Computed values

When the (11-20) surface plane of GaAlInP3 (P3m1) (t_film = 7.9 Å) is calculated with GGA-PBE, the electron affinity χ is 4.10 eV.

We ran GGA-PBEsol on the (001) surface of scheelite-type PbWO4 (I41/a) (11.9 Å film) and found that its calculated E_g is 2.92 eV. Measurements on bulk PbWO4 (scheelite, I41/a) find a band gap of 3.9 eV.

We ran SCAN on the (11-20) surface plane of ordered Ga0.4Al0.6As (Cm) (t_film = 6.0 Å) (remark: doubtful: it includes the strain energy of another functional's geometry) and found that its γ_surf is 0.86 J m-2.

We ran r²SCAN on ZrI4 (P2/c) (remark: doubtful: it includes the strain energy of another functional's geometry) and found that its formation energy from the elements is -1.29 eV per atom. In experiments on ZrI4 (phase not stated), the formation enthalpy is -115.1 kcal/mol (single crystal, 298.15 K).

We ran PET-MAD-S 1.6 (machine-learned potential) on Cu3Rh (Pm-3m) and found that its bulk modulus B_0 is 146 GPa.

We ran TPSS on the (1 0 0) surface plane of rutile GeO2 (t_film = 4.4 Å) and found that its electron affinity χ is 5.75 eV.

When a C_N center (site 2 of 2) in beta-Sn3N4 (1/16 substitution) is calculated with GGA-PBEsol, the net magnetic moment of the simulation cell (spin only) is 1 Bohr magnetons and the largest local magnetic moment (spin contribution) is 0.371 Bohr magnetons.

When the (11-20) surface plane of SnSi2CGe2 (P3m1) (t_film = 7.6 Å) is calculated with PBEsol+D3(BJ), the electron affinity χ is 4.65 eV.

When hexagonal close-packed Al is calculated with rSCAN, the near-Fermi-level density of states (DOS, window half-width ≈ 0.2 eV) is 0.403 states/eV per atom.

We ran r²SCAN on the (0001) surface plane of ScCd3 (P6_3/mmc) (t_film = 7.2 Å) and found that its average nearest-neighbour interatomic distance is 3.057 Å, its height difference between the highest and lowest nuclei in the film is 5.034 Å and its minimum atomic pair distance r_min is 3.023 Å.

When a neutral V_Si center (site 1 of 2) in GeSi2N4 (P2_1/m) (28-atom supercell) is calculated with GGA-PBEsol, the mean radial displacement of the defect's first coordination shell (positive outward) is 0.098 Å and the largest host-atom relaxation distance is 0.158 Å.

We ran LDA on a sheet of NbWReS6 (Cm) (1 layer) and found that its calculated smallest direct gap is 1.420 eV.

We ran GGA-PBE on the (1 1 0) surface plane of ZrSi2 (Fddd) (t_film = 6.6 Å) and found that its calculated E_g is 0.00 eV. Experiment gives bulk ZrSi2 (phase not stated) a band gap of 0 eV (metallic, no gap).

When the (11-20) surface plane of ilmenite-type LiNbO3 (R-3) (t_film = 10.4 Å) is calculated with GGA-PBE, the ionization energy is 7.05 eV.

When Pt4O4SeS3 (P3m1) is calculated with rVV10, the volume per atom is 15.1 Å3/atom.

When a sheet of As2Se3 (R-3m) (1 layer) is calculated with HSE, the calculated E_g is 1.24 eV. When As2Se3 (P21/c) is measured, the band gap is 1.99 eV (an indirect gap, at 10 K, by electroabsorption, on a single crystal).

We ran SevenNet-0 (machine-learned potential) on Ti2TaPd3Si3 (Amm2) and found that its bulk modulus B_0 is 162 GPa.

When InGaTe5 (I-4) is calculated with GGA-PBEsol (remark: doubtful), the direction-averaged optical dielectric constant is 16.85 and the direction-averaged n(0) is 4.104.

We ran LDA on Hf2Ti3NbN6 (C2/m) and found that its near-Fermi-level density of states (DOS, window half-width ≈ 0.4 eV) is 0.416 states/eV per atom.

We ran r2SCAN+SOC on the (0 1 0) surface plane of AuCuSb (Pmm2) (t_film = 6.3 Å) (remark: doubtful: it includes the strain energy of another functional's geometry) and found that its γ_surf is 0.67 J m-2.

We ran PBEsol+D3(BJ) on a 2D sheet of 1T-SnSSe (1 layer thick) (remark: doubtful) and found that its electron affinity χ is 4.98 eV.

We ran revPBE on a (111) thin film of NiSi2 (thickness ≈ 12 Å, Ti substituted for the outermost Si) and found that its magnetic moment is 0.04 μB/atom.

We ran PET-MAD-S 1.6 (machine-learned potential) on rutile HfO2 and found that its volume per atom is 12.5 Å3/atom. As measured, HfO2 (P21/c) has a volume of 11.53 Å³/atom (diffraction).

When PbSiGe2 (P3m1) is calculated with revPBE (remark: doubtful), the near-Fermi-level density of states (DOS, window half-width ≈ 0.4 eV) is 0.123 states/eV per atom.

We ran GGA-PBE on the (1 1 0) surface plane of FeAl (Pm-3m) (t_film = 8.1 Å) and found that its average nearest-neighbour interatomic distance is 2.504 Å, its height difference between the highest and lowest nuclei in the film is 6.579 Å and its minimum atomic pair distance r_min is 2.494 Å.

When the (10-10) surface plane of L1₁-ordered PtCu (t_film = 4.7 Å) is calculated with r²SCAN (remark: doubtful: it includes the strain energy of another functional's geometry), the γ_surf is 1.98 J m-2.

When the (10-10) surface plane of TiAl (P-3m1) (t_film = 10.2 Å) is calculated with GGA-PBEsol, the vacuum work function is 4.09 eV.

When ordered Si0.5Ge0.25Sn0.25 (P3m1) is calculated with r²SCAN, the near-Fermi-level density of states (DOS, window half-width ≈ 0.4 eV) is 0.046 states/eV per atom.

We ran GGA-PBE on a neutral Cd vacancy in Mg2Cd4ZnHgTe8 (Imm2) (32-atom cell, from the pure elements) (remark: doubtful) and found that its formation energy E_f is 2.51 eV.

When Ta3SiC4 (P-43m) is calculated with r2SCAN+rVV10, the near-Fermi-level density of states (DOS, window half-width ≈ 0.4 eV) is 0.494 states/eV per atom.

We ran r2SCAN+D3(BJ) on a 2D sheet of ordered Sb2Se1.5Te1.5 (Pm) (1 layer thick) (remark: doubtful) and found that its electron affinity χ is 4.63 eV.

When a Bi_Te center (site 1 of 2) in ordered Y2Se0.5S0.5Te2 (Imm2) (1/12 substitution) is calculated with r²SCAN, the unit-cell parameter a is 4.545 Å, the lattice constant b is 19.56 Å, the c-axis lattice parameter is 7.888 Å, the average distance from the impurity site to the 4 nearest atoms is 3.203 Å and the relative change in mean atomic volume is 0.470 %.